First-principles data

Calculations on BaCaZr2O6 (Imm2) with diffusion Monte Carlo on cohesion (with LDA's fixed nodes, against r²SCAN) yield a diffusion Monte Carlo correction to the cohesive energy of -0.09 eV atom⁻¹. Calculations on HoCu4Al8 (I4/mmm) with DFT-r2SCAN yield a formation enthalpy of -0.34 eV atom⁻¹. Calculations on Mg14InBi (P-6m2) with DFT-r2SCAN yield an elastic shear modulus of 18 GPa and a Young's modulus (Y) of 46.1 GPa. Calculations on TiMoN2 (Pmmn) with r²SCAN+DMFT at 600 K, paramagnetic yield a DMFT mass renormalization of 1.11, an instantaneous on-site magnetic moment m_inst (DMFT) of 1.621 μB and a band gap of the paramagnetic state from DMFT of 0.0 eV. Calculations on Ca5Al2Sb6 (Pbam) with r²SCAN+rVV10 yield a bulk modulus of 45 GPa. Measurements on it find a bulk modulus of 39.4 GPa (polycrystal, 300 K, ultrasonic sound velocities). With DFT-HSE06, we obtain for KY5S8 (C2/m) a computed direct band gap of 3.21 eV, a theoretical density of 3.26 g/cm^3 and an energy above the lowest-energy combination of other phases of 39 meV per atom. Calculations on AlTi4N3 (P63/mmc) with DFT-r2SCAN yield a net magnetization of 0.00 μB per atom. Calculations on Na2SO4-III with AFQMC on cohesion (with the RPA's size correction) yield an AFQMC cohesive energy of 4.29 eV atom⁻¹ and a proportion of the cohesion energy arising from correlation effects of 42 %. In experiments on Na2SO4 (Fddd), the cohesive energy is 2877.2 kJ/mol (enthalpy of atomisation at 298.15 K). Calculations on HoTa7O19 (P-6c2) with DFT-r2SCAN yield an elastic shear modulus of 59 GPa and a Young's modulus (Y) of 162 GPa. Calculations on MnGe2Se4 (Pnma) with r²SCANh yield a computed energy gap of 1.61 eV. With DFT-r2SCAN, we obtain for Nb3N2 (Immm) a computed energy gap of 0.00 eV. With DFT-r2SCAN, we obtain for Fe3Pd8 (C2/m) an elastic shear modulus of 60 GPa and a Young's modulus (Y) of 163 GPa. With DFT-r2SCAN, we obtain for the (11-20) surface of Sr3(BO3)P (P63/mmc) a surface energy per unit area of 0.85 J m⁻². With DFT-HSE06, we obtain for Mg2HgZnSe4 (I-42m) a computed direct band gap of 2.13 eV. Calculations on Ba2CaB6O12 (R-3) with r²SCAN+rVV10 yield an atomic volume of 12.2 Å^3/atom. When it is measured, the volume is 12.48 Å³/atom (diffraction). With DFT-HSE06, we obtain for Sr2WO5 (P1) a computed energy gap of 3.79 eV. As measured, Sr2WO5 (Pna21) has a band gap of 4.0 eV (powder, UV-vis diffuse reflectance). Calculations on Au2Bi (Fd-3m) with the RPA on the volume (on r²SCAN's orbitals) yield a RPA atomic volume of 21.05 Å^3/atom. Experimentally, it has a volume of 20.87 Å³/atom (diffraction). Calculations on Fe3CoGa (R-3m) with DFT-r2SCAN yield an elastic shear modulus of 75 GPa and a Young's modulus (Y) of 197 GPa. Calculations on PtVO4 (Cmmm) (start: HSE06) with G₀W₀@HSE06 yield a QP energy gap Eg from HSE06-based G0W0 of 1.40 eV, a minimum direct quasiparticle gap within a single spin channel (G_0W_0, HSE06 starting point) of 1.42 eV, an exchange splitting of the conduction band minimum from G0W0 on top of HSE06 of 0.00 eV and an exchange splitting of the valence band maximum from G0W0 on top of HSE06 of 0.00 eV. Calculations on lepidocrocite (FeO(OH)) (Cmc21) with r²SCAN+U+rVV10 yield a largest local moment of 3.97 μB, a μ_0M_s of 0.00 T and an energy by which FM order is favored over the best competing order of -106 meV per magnetic atom. Measurements on FeO(OH) (Pnma) find an ordered moment of 3.8 μB (powder, for Fe, quoted from Bocquet and Kennedy). Measurements on FeO(OH) (goethite, Pnma) find a saturation magnetisation of 0.0025 T (weak parasitic ferromagnetism, approximate). With DFT-r2SCAN, we obtain for Sc4GeTe2 (I-42d) (remark: the magnetic order is undecided) a net magnetization of 0.00 μB per atom. Calculations on CaY2O4 (Pnma) with DFT-HSE06 yield a computed direct band gap of 5.32 eV. With DFT-HSE06, we obtain for Al2SbP (I-42d) a computed direct band gap of 1.80 eV and a computed band gap in the presence of spin-orbit coupling of 1.70 eV. With DFT-r2SCAN, we obtain for a (121) slab of In4SeS5 (Pmmn) a surface energy per unit area of 0.32 J m⁻².